At the revPBE level, Ta2S5 (I4/mmm) shows an electronic density of states near the Fermi level (within about 0.2 eV) of 0.436 states/eV per atom.

According to DFT (PBE), cubic vanadium monohydride (VH) (Fm-3m) (cell parameters taken from CoH) has an electronic density of states near the Fermi level (within about 0.2 eV) of 0.696 states/eV per atom and an average Fermi velocity of 3.597 10⁵ m/s.

According to BLYP, orthorhombic Ta2NbSi6 (C222) ((001) plane strained biaxially by -2%) has an electronic density of states near the Fermi level (within about 0.2 eV) of 0.361 states/eV per atom.

According to DFT (PBEsol), Na2TaNbO6 (R3) (+1.5% shear strain between [1-100] and [0001]) (remark: doubtful: the k-points may have missed a band edge, or a crossing of bands) has a harmonic mean of the directional hole effective masses of 2.540 m_e.

At the DFT (PBE) level, epsilon-iron monosilicide (at 6 GPa) shows a unit-cell parameter a of 4.426 Å, a ρ of 6.431 g/cm³, an average nearest-neighbor distance of 2.271 Å, a distance from silicon to the closest atom in its first coordination shell of 2.271 Å, a longest Si bond length in the first coordination shell of 2.743 Å and a volumetric strain of -2.549 %. When FeSi (B20, P213) at ambient pressure is measured, a = 4.517 Å. When FeSi (P213) at ambient pressure is measured, the density is 6.1 g/cm³.

According to r2SCAN meta-GGA, CdZnS2 (P3m1) (-1.5% biaxial strain in the (0001) plane) has a V/N of 22 Å^3/atom.

According to PBEsol+D3, trigonal Mg2SSe (P3m1) has a calculated electronic band gap of 2.8 eV.

At the TPSS level, tetragonal NaLaSn2O6 (P4/mmm) shows a calculated lowest direct bandgap of 2.097 eV.

At the r2SCAN meta-GGA level, cubic rubidium iodide (RbI) (Fm-3m) (cell parameters taken from RbBr) shows a calculated lowest direct bandgap of 4.968 eV. When unstrained RbI (Fm-3m) is measured, the optical gap is 5.7 eV (lowest absorption peak).

According to PET-MAD-S 1.6 (machine-learned potential), orthorhombic AgCd2AlS4 (Pmn21) has a V/N of 23 Å^3/atom.

According to PBE+D3(BJ), WMoSe4 (P-6m2) (+1.2% biaxial strain in the (0001) plane) has a strain component in the direction normal to (0001) of -0.462 %.

At the DFT (PBE) level, monoclinic ZrWO5 (C2) (Amm2-ordered) shows a V/N of 15 Å^3/atom.

At the MACE-MPA-0 (machine-learned potential) level, cubic MgIn3 (Pm-3m) shows a V/N of 25 Å^3/atom.

At the PBE+U level, monoclinic TlInCr4O9 (C2/m) shows a maximum local spin moment of 2.920 μB.

At the DFT (PBEsol) level, monoclinic Fe3Zn4 (C2/m) shows a V/N of 12 Å^3/atom.

According to rev-vdW-DF2, hexagonal WTiSe2Te2 (P-6m2) has a ρ of 7.618 g/cm³, an average nearest-neighbor distance of 2.663 Å, a unit-cell parameter a of 3.447 Å, a c-axis length of 13.66 Å and a mean bond length between the Ti site and its 6 nearest neighbours of 2.749 Å.